Simulation summary

Calculations on Sc2C in P-3m1 with DFT-PBE yield a mean density of states in a window of roughly ±0.2 eV centred on E_F of 0.899 states/eV per atom and a ⟨v_F⟩ of 2.100 10⁵ m/s.
Experimentally, CoNbO4 (C2/m) has a volume of 11.76 Å³/atom (diffraction). With DFT-PBEsol, we obtain for CoNbO4 in Cmmm a cell volume per atom of 10.0 Å3/atom.
With DFT (r2SCAN), we obtain for shandite-type Ni3In2S2 a cell volume per atom of 16.1 Å3/atom.
With DFT-PBEsol, we obtain for Hg2SeTe in R3m (at 3 GPa) (remark: without LO-TO splitting) a top zone-centre optical mode of 177 cm-1.